At the r2SCAN+U level, Rb2FeSi3O9 (space group P-1) shows a heat of formation of -2.6 eV atom⁻¹.

At the DFT (r2SCAN) level, Dy3YSe6 (space group R3) shows a modulus of rigidity of 24 GPa and a modulus of elasticity in tension of 65 GPa.

At the DFT (r2SCAN) level, Mg7Al22O40 (space group C2) shows a modulus of rigidity of 108 GPa and a modulus of elasticity in tension of 272 GPa.

According to r2SCAN+rVV10, KTaW5S12 (space group Pm) has a heat of formation of -1.0 eV atom⁻¹.

At the DFT (r2SCAN) level, the (001) surface of MoIrPt2 (space group C2/m) (remark: on (001), O next to Ir, H to Pt) shows a r2SCAN activation energy for H2O dissociation from the gas phase of 0.34 eV, an energy barrier for H2O dissociation from the molecularly adsorbed state (r²SCAN) of 0.89 eV, a H2O dissociation TS energy (r2SCAN) of 0.34 eV and a r2SCAN energy of H2O fragments coadsorbed on neighboring sites of 0.12 eV.

At the DFT (r2SCAN) level, Ti19Ge2S36 (space group P-3m1) shows a crystallographic density D_x of 3.27 g/cm^3, an energy above the convex hull of competing phases of 20 meV per atom, a cohesive energy of 5.01 eV atom⁻¹ and a D(E_F) of 0.44 per eV per atom.

According to DFT (r2SCAN), the (0001) surface of lanthanum sulfofluoride (LaSF) (space group P63/mmc) has a γ_surf of 0.8 J m⁻².

At the r2SCAN+rVV10 level, BiF5 (space group I4/m) shows a volume per atom of 14 Å³/atom. In experiments on it, the volume is 15.26 Å³/atom (diffraction).

At the r2SCAN+rVV10 level, LiSr3AlSb2Se2 (space group R3m) shows a magnetic moment of 0.0 μ_B/atom.

At the r2SCAN+rVV10 level, SbP4 (space group C2/m) shows a heat of formation of 0.1 eV atom⁻¹.

According to the study of doping limits (r2SCAN+rVV10, against HSE06's band edges), caesium potassium antimonide (CsK2Sb) (space group Fm-3m) has a p-type Fermi level limit above E_v of -0.43 eV and a depth of the n-type pinning level below the bottom of the conduction band of 0.59 eV.

At the BEEF-vdW, on RPBE's structures level, the (010) surface of Pd2Cu3Hg2 (space group Cmmm) (remark: relaxed again to a volume 8% larger than its try's) shows an O adsorption energy (BEEF-vdW) of 2.35 eV, an E_ads of OOH (BEEF-vdW) of 3.81 eV and an oxygen adsorption energy minus OOH adsorption energy calculated with the BEEF-vdW functional of -1.46 eV.

According to DFT (r2SCAN), the (100) surface of sulvanite-type copper tantalum sulfide (space group P-43m) has an ionization potential (IP) of 4.8 eV.

At the r2SCAN+rVV10 level, CsCaAs (space group P4/nmm) shows a bulk modulus B_0 of 24 GPa.

According to r2SCAN+rVV10, Sn(SO4)F2 (space group P21/c) has a volume per atom of 14 Å³/atom.

According to DFT (r2SCAN), the (02-21) surface of barium zinc oxide (BaZnO2) (space group P3121) has a γ_surf of 0.9 J m⁻².

At the r2SCAN+U+rVV10 level, the (100) surface of WTeO6 (space group Pn-3) shows a semilocal IP of 8.61 eV and a semi-local DFT electron affinity (EA) of 6.05 eV.

At the DD-r2SCANH with spin-orbit coupling level, RhTaO4 (space group Cmm2) shows a calculated band gap E_g of 1.7 eV.

At the r2SCAN+rVV10 level, NaLiAc2O2Te2 (space group P4/nmm) shows a crystallographic density D_x of 6.64 g/cm^3, an energy above the convex hull of competing phases of 21 meV per atom and a cohesive energy of 5.14 eV atom⁻¹.

According to hybrid DFT (HSE06), InAlSi2Se4S2 (space group I4/mcm) has a calculated band gap E_g of 1.8 eV.

According to DFT (r2SCAN), the (116) surface of LaIr2Si (space group I41/amd) has an electron work function of 3.9 eV.

At the DFT (r2SCAN) level, KBTeO5 (space group Pna21) shows an electronic part of the relative permittivity at the r²SCAN level of 3.22.

According to DFT (r2SCAN), SbB4As3O16 (space group R3) has a volume per atom of 17 Å³/atom.

At the DFT (r2SCAN) level, Ti3WRu3 (space group R-3) shows a crystallographic density D_x of 10.21 g/cm^3, a cohesive energy of 6.48 eV atom⁻¹ and a D(E_F) of 0.233 per eV per atom.